Simulation summary

* layered perovskite RuSr2O4: HSEsol bulk elastic modulus 156 GPa
* BiAgP2S6 (P-1): vdW-DF3-opt2 average volume per atom 21.7 Å3/atom; vs experiment: volume 21.67 Å³/atom (293 K, diffraction)